At the LDA+U level, As2 Cu1 Mn2 O8 (No. 2) (remark: doubtful) shows a total magnetic moment per atom of 0.69 μB per atom.
According to optPBE-vdW, Al1 Mn2 Si1 (No. 123) has a total magnetic moment per atom of 0.63 μB per atom.
At the r²SCAN level, ordered K1.5Rb0.5Sn0.5Ge0.5As2 (No. 1) shows a ΔHf of -0.53 eV per atom.
According to r2SCAN+SOC, SrZnSi (P63/mmc) has a DOS within ~0.2 eV of EF of 0.179 states/eV per atom.
At the GGA-PBEsol level, Au1 Ca2 N1 (No. 160) shows a ΔHf of -0.80 eV per atom.
Experimentally, Si0.5Ge0.5 (diamond-type random alloy, Fd-3m) has a highest zone-centre phonon of 490 cm⁻¹ (film, 300 K, Raman scattering). At the AM05 level, wurtzite Si0.5Ge0.5 (at 4 GPa) (remark: without LO-TO splitting) shows a top zone-centre optical mode of 429 cm⁻¹.
According to GGA-PBEsol, YGaN2 (P3m1) has a shear modulus (VRH average) of 37.31 GPa, a Young's modulus E in the Hill approximation of 102.1 GPa, an elastic stiffness coefficient c11 of 186.7 GPa, an elastic stiffness coefficient c12 of 90.44 GPa and an elastic stiffness coefficient c13 of 105.9 GPa.
At the GGA-PBEsol level, Ti2Cu2C (R-3m) shows a DOS within ~0.2 eV of EF of 0.556 states/eV per atom, a shear modulus (VRH average) of 53.39 GPa, a Young's modulus E in the Hill approximation of 142.6 GPa, an elastic stiffness coefficient c11 of 229.2 GPa, an elastic stiffness coefficient c12 of 74.29 GPa and an elastic stiffness coefficient c13 of 123.1 GPa.
According to r²SCAN, ScGaN2 (Pmc21) has a calculated lowest direct bandgap of 2.986 eV.
At the r2SCAN+D3(BJ) level, Au1 Cl6 Zr1 (No. 2) shows a ΔHf of -1.41 eV per atom.
At the GGA-PBEsol level, Ag2 S3 Se1 Si1 Zn1 (No. 8) shows a volume per atom of 20.9 Å³/atom.
According to PET-OMat-S+D3(BJ) (machine-learned potential), ZrS3 (P21/m) (+3% uniaxial strain along [010]) has a strain energy per atom of 7.320 meV atom⁻¹ and a uniaxial stress σ (positive in tension) of 3.785 GPa.
At the r²SCAN level, Be2 Hf1 (No. 191) shows a volume per atom of 13.1 Å³/atom.
At the HSE level, Ca1 H1 Mg1 P1 (No. 166) (+2% biaxial strain in the (11-20) plane, other dimensions held) (remark: without LO-TO splitting) shows a top zone-centre optical mode of 1144 cm⁻¹.
As measured, SnS2 (P-3m1) has a highest zone-centre phonon of 339 cm⁻¹ (single crystal, room-temperature far-infrared reflectivity). At the r2SCAN+D3(BJ) level, 4H-SnS2 (P63mc) (remark: without LO-TO splitting) shows a top zone-centre optical mode of 364 cm⁻¹.
According to PET-OMat-S (machine-learned potential), Cd1 Ge1 Ru3 Si1 (No. 139) has a volume per atom of 14.6 Å³/atom.
According to vdW-DF3-opt2, C1 Ge1 Si8 (No. 160) has a volume per atom of 18.6 Å³/atom.
When O4 Sn1 Sr2 (Cmce) at ambient pressure is measured, the optical gap is 4.6 eV (roughly, at an unstated temperature, by optical absorption). According to GW (G0W0@r2SCAN), O4 Sn1 Sr2 (No. 11) (at 4 GPa) has a calculated lowest direct bandgap of 4.706 eV.
At the HISS level, ordered Mg0.75Zn0.25Te (No. 215) (+4.5% biaxial strain in the (111) plane) shows a calculated lowest direct bandgap of 2.599 eV.
According to r²SCAN, Hg6 S3 Se1 Te2 (No. 156) has a volume per atom of 29.6 Å³/atom.
According to DFT-LDA, Pd4 Se1 (No. 114) has a volume per atom of 15.0 Å³/atom.
According to r2SCAN+D3(BJ), Pt2 Se5 Te1 Zr1 (No. 8) (remark: doubtful) has a mh* (harmonic average over directions) of 0.758 m_0.
At the r2SCAN+D3(BJ) level, H2HgNCl (Pmma) (+1% uniaxial strain along [010]) shows a lowest optical phonon frequency at Γ (imaginary shown as negative) of 44.82 cm⁻¹.
At the SevenNet-l3i5 (machine-learned potential) level, Ti1 V1 W1 (No. 107) shows a volume per atom of 15.3 Å³/atom.